First-principles data

Task: estimate the DD-RSH-CAM result for C₁₄H₈S₂ (P2₁/c, #14).
Answer: calculated min. direct gap 4.557 eV

Task: estimate the PBEsol result for CrCu₅ (C2/m, #12).
Answer: mean density of states in a window of roughly ±0.4 eV centred on E_F 0.494 states/eV per atom and maximum site-projected spin moment 2.862 μB

Task: estimate the r2SCAN result for Zr₂Pt₂GaBi (I4̄2d, #122) (+2% biaxial strain parallel to (110), zero out-of-plane strain).
Answer: directional harmonic mean hole mass ⟨1/m_h*⟩⁻¹ 0.410 m_0, energy relative to the unstrained structure 15.73 meV per atom and ⟨σ_∥⟩ (tension positive) 5.601 GPa

As measured, NbPd3 (I4/mmm) at ambient pressure has a volume of 14.90 Å³/atom (diffraction).
Q: What does TPSS give for D022 NbPd₃ (under an applied pressure of 2 GPa)?
A: The volume per atom is 15.1 A^3/atom.

Task: estimate the r2SCAN+D3(BJ) result for C₁₀H₁₀Cl₂HgN₆O₂ (P1̄, #2) (under an applied pressure of 6 GPa).
Answer: electron band mass 4.20 m_0

Task: estimate the PBEsol result for MnAuCu (I4mm, #107).
Answer: lowest zone-center optical phonon frequency (negative if imaginary) 155.7 cm^-1

Q: What does LDA give for carbon monoxide (F4̄3m, #216)?
A: The ΔH_f is 2.08 eV atom⁻¹.

Q: What does TPSS give for niobium carbide (P6̄m2, #187) (remark: doubtful: it includes the strain energy of another functional's geometry)?
A: The energy relative to the rock-salt phase is 426.6 meV per atom.

Task: estimate the PBEsol result for Nb₉Cu (Cmmm, #65).
Answer: mean density of states in a window of roughly ±0.2 eV centred on E_F 1.134 states/eV per atom

Q: What does HSE06 give for Cd₃HgS₂Se₂ (R3m, #160) ((112̄0) plane strained biaxially by +1.6%)?
A: The calculated min. direct gap is 1.050 eV, the energy relative to the unstrained structure is 3.415 meV per atom and the ⟨σ_∥⟩ (tension positive) is 1.375 GPa.

Q: What does MACE-MPA-0 (machine-learned potential) give for silver lanthanum tungstate (I4̄, #82) (uniaxially strained by +1.5% along [110], zero transverse strain)?
A: The energy relative to the unstrained structure is 1.021 meV per atom and the uniaxial tensile stress (negative in compression) is 1.472 GPa.

Task: estimate the PBEsol result for K₂TlPO₄ (Imm2, #44) ((001) plane strained biaxially by -0.75%) (remark: doubtful).
Answer: electron band mass 1.07 m_0